1. hcp cadmium, under biaxial strain of -0.75% in the (10-10) plane: PET-OMAD-S (machine-learned potential) atomic volume 20.8 A^3/atom [experiment: unstrained Cd (P63/mmc): volume 21.59 Å³/atom (diffraction)]
2. Ti<sub>2</sub>AlN (space group #194), under biaxial strain of -0.5% in the (0001) plane: PBE atomic volume 13.1 A^3/atom
3. perovskite-type LuRh<sub>3</sub>B: PET-OMat-S (machine-learned potential) atomic volume 14.4 A^3/atom [experiment: volume 13.99 Å³/atom (diffraction)]
4. La3Cd2Hg (space group P-3m1): PBEsol atomic volume 28.6 A^3/atom
5. TaVW<sub>2</sub> (space group #123): MACE-MPA-0 (machine-learned potential) atomic volume 16.0 A^3/atom
6. vacancy-ordered double perovskite cesium hexachlorostannate: r2SCAN atomic volume 31.8 A^3/atom [experiment: volume 30.77 Å³/atom (diffraction)]
7. GaAlAs<sub>2</sub> (space group #166): PET-OMAD-S (machine-learned potential) atomic volume 18.4 A^3/atom
8. PbSb2O6-type strontium metaantimonate (space group #162): PET-OMAD-S (machine-learned potential) atomic volume 14.6 A^3/atom [experiment: volume 14.35 Å³/atom (294 K, diffraction)]
9. CdHgS<sub>2</sub> (space group #160): PBE atomic volume 26.5 A^3/atom
10. Hf<sub>2</sub>NbN<sub>3</sub> (space group #164): PET-MAD-S 1.6 (machine-learned potential) atomic volume 11.4 A^3/atom
11. CrW<sub>3</sub> (space group #225): PBEsol atomic volume 14.7 A^3/atom
12. LiMgAs (space group F-43m), at 5 GPa: MS2 atomic volume 17.9 A^3/atom
13. AlB<sub>3</sub>N<sub>4</sub> (space group #8): PET-OMAD-S (machine-learned potential) atomic volume 7.0 A^3/atom
14. AlB2-type scandium diboride, under biaxial strain of -1.6% in the (10-10) plane: PBE atomic volume 9.8 A^3/atom [experiment: unstrained ScB2 (P6/mmm): volume 10.08 Å³/atom (diffraction)]
15. AuZn<sub>2</sub> (space group #225): r2SCAN atomic volume 18.2 A^3/atom
16. sphalerite (zinc sulfide), under biaxial strain of -0.8% in the (001) plane: PBEsol atomic volume 19.0 A^3/atom [experiment: unstrained ZnS (F-43m): volume 19.78 Å³/atom (diffraction)]
17. rock-salt zirconium nitride, pressurized to 5 GPa: SevenNet-l3i5 (machine-learned potential) atomic volume 12.0 A^3/atom [experiment: ZrN (Fm-3m) at ambient pressure: volume 11.99 Å³/atom (diffraction)]
18. Ba2GeO4 (space group I4/mmm): PBEsol atomic volume 14.8 A^3/atom
19. SiC (space group P3m1): Tersoff (force field) atomic volume 10.1 A^3/atom [experiment: SiC (R3m): volume 10.36 Å³/atom (diffraction)]
20. fluorite-type NbH2 (space group Fm-3m): MS2 atomic volume 7.8 A^3/atom [experiment: volume 7.92 Å³/atom (diffraction)]
21. AgSn3 (space group P-3m1): PBE+D3(BJ) atomic volume 24.2 A^3/atom
22. CsCl-type ScAu: PET-MAD-S 1.6 (machine-learned potential) atomic volume 19.5 A^3/atom [experiment: volume 19.14 Å³/atom (diffraction)]
23. cubic boron arsenide, +4.5% uniaxial strain parallel to [111]: MACE-MPA-0 (machine-learned potential) atomic volume 14.2 A^3/atom [experiment: unstrained BAs (F-43m): volume 13.63 Å³/atom (diffraction)]
24. rock-salt niobium carbide: PBE atomic volume 11.3 A^3/atom [experiment: volume 11.16 Å³/atom (diffraction)]